First-principles data

| Formula | Space group | Case | Method | Remark | Result | lab value |
|---|---|---|---|---|---|---|
| Fe2Zn4GeSi | P-3m1 | - | PBE | - | net magnetic moment μ 0.08 μ_B/atom | - |
| Fe2PtPd | P4/mmm | spins alternating (110) planes | PBE | - | mean density of states in a window of roughly ±0.4 eV centred on EF 1.442 states/eV per atom; largest local magnetic moment (spin contribution) 2.830 Bohr magnetons; energy difference E − E(FM start) 270.5 meV per Fe atom | - |
| InGaN2 | P3m1 | at 2 GPa | PBE | - | atomic volume 13.6 A^3/atom | - |
| Al3B5N8 | Pm | - | PBE+D3(BJ) | doubtful | reciprocal of the direction-averaged inverse hole effective mass 1.150 mₑ | - |
| Na4LiF5 | I4/mmm | -2% biaxial strain in the (001) plane | PBE | - | lattice parameter along the a axis 3.207 angstrom; c-axis length 23.07 angstrom; mass per unit volume 2.713 g/cc; mean nearest-neighbour distance 2.210 angstrom; shortest bond length from Li to its first coordination sphere 2.136 angstrom; maximum distance from Li to its first-shell neighbors 2.268 angstrom | - |
| LaZn2B | P6222 | on the lattice of LaPt2B | PBE | - | mean density of states in a window of roughly ±0.4 eV centred on EF 0.615 states/eV per atom | - |
| GeSiO4 | P2 | -1.5% uniaxial strain along [001] | mBJ | doubtful | reciprocal of the direction-averaged inverse hole effective mass 5.464 mₑ | - |
| chromic chloride | R-3 | on the lattice of CrBr3 | rVV10 | - | largest local magnetic moment (spin contribution) 2.701 Bohr magnetons | unstrained CrCl3 (P3112): ordered moment 2.82 μB (for Cr, 4.2 K) |
| In2PAs | P-4m2 | -2% uniaxial strain along [001] | GFN1-xTB (tight binding) | without LO-TO splitting | highest Γ-point phonon frequency 331 cm^-1 | - |
| LaPdFeGe2 | F222 | -0.8% biaxial strain in the (001) plane | PET-OMat-S (machine-learned potential) | - | energy difference ΔE with respect to the unstrained lattice 0.731 meV atom⁻¹; average in-plane stress (tensile positive) -0.745 GPa | - |
| Mg2CdZnO4 | P4/mmm | at 12 GPa | PBEsol | doubtful: the gap is so narrow that the bands may be inverted | me* 0.23 mₑ | - |
| InGa3As2Sb2 | Pm | - | PET-OMat-S (machine-learned potential) | - | atomic volume 28.6 A^3/atom | - |
| TiMoN | I-4m2 | on the lattice of WMoN | PBEsol | - | mean density of states in a window of roughly ±0.2 eV centred on EF 0.570 states/eV per atom | - |
| KH2PO3Te | Cm | -1.2% uniaxial strain along [010] | r2SCAN | - | lattice parameter along the a axis 6.741 angstrom; b-axis length 6.369 angstrom; c-axis length 6.458 angstrom; mass per unit volume 3.127 g/cc; mean nearest-neighbour distance 1.556 angstrom; shortest bond length from H to its first coordination sphere 1.022 angstrom | - |
| Ge3C | P3m1 | +4.5% shear strain between [1-100] and [0001] | PET-MAD-S 1.6 (machine-learned potential) | - | energy difference ΔE with respect to the unstrained lattice 5.964 meV atom⁻¹; shear stress component 2.508 GPa | - |
| Pb2InNbO6 | Amm2 | - | PBEsol | - | lattice parameter along the a axis 8.089 angstrom; b-axis length 5.899 angstrom; c-axis length 6.005 angstrom; mass per unit volume 8.324 g/cc; mean nearest-neighbour distance 2.034 angstrom | - |
| wurtzite InSb | P63mc | - | PBEsol | - | lowest optical phonon frequency at Γ (imaginary shown as negative) 26.02 cm^-1 | - |
| Lu4AlNbO10 | Cc | -2.4% biaxial strain in the (100) plane | PBE | - | average in-plane stress (tensile positive) -3.287 GPa | - |
| TiV2Si6 | C222 | - | PBEsol | - | calculated band-gap energy 0.00 eV | - |
| Mg4CdZnAs4 | Pm | -1.5% biaxial strain in the (100) plane, other dimensions held | PBEsol | - | me* 0.21 mₑ | - |
| Sc2GeSnO7 | Cm | - | HSEsol | - | calculated smallest valence-to-conduction band gap at the same k-point 5.348 eV | - |
| MgY2Ge2 | P4/mbm | - | PBEsol | - | enthalpy of formation -0.86 eV atom⁻¹ | - |
| scandium orthoarsenate | I-4 | on the lattice of ScPO4 | PBEsol | doubtful | reciprocal of the direction-averaged inverse hole effective mass 3.562 mₑ | - |
| Cd6S3Se2Te | P3m1 | - | HSE03 | - | calculated smallest valence-to-conduction band gap at the same k-point 0.482 eV | - |
| Sr2HfRuO6 | P4/mmm | - | rVV10 | - | atomic volume 13.5 A^3/atom | - |
| 2H-metallic silver | - | - | r2SCAN | - | atomic volume 17.3 A^3/atom | volume 17.81 Å³/atom (diffraction) |
| MnFe3N | P4/mmm | +4.5% shear strain between [001] and [110] | PBEsol | - | mean nearest-neighbour distance 2.005 angstrom; shortest bond length from Mn to its first coordination sphere 1.831 angstrom; maximum distance from Mn to its first-shell neighbors 1.831 angstrom | - |
| Cu2Al2SbPCl2 | C2 | -1.6% biaxial strain in the (100) plane | PET-OMat-S (machine-learned potential) | - | energy difference ΔE with respect to the unstrained lattice 3.012 meV atom⁻¹; average in-plane stress (tensile positive) -1.188 GPa | - |
| P2Te3 | Pnma | -3% biaxial strain in the (100) plane | PBE+D3(BJ) | - | atomic volume 24.6 A^3/atom | - |
| ScInN2 | C2/m | -0.8% uniaxial strain along [001] | LDA | - | me* 0.16 mₑ | - |
| Mo3S4Se2 | - | freestanding sheet | PBE | - | CBM depth below vacuum 3.92 eV | - |
| HInO2 | Pmn21 | -3.6% biaxial strain in the (001) plane | PBE | - | atomic volume 10.0 A^3/atom | unstrained HInO2 (Pmn21): volume 9.80 Å³/atom (diffraction) |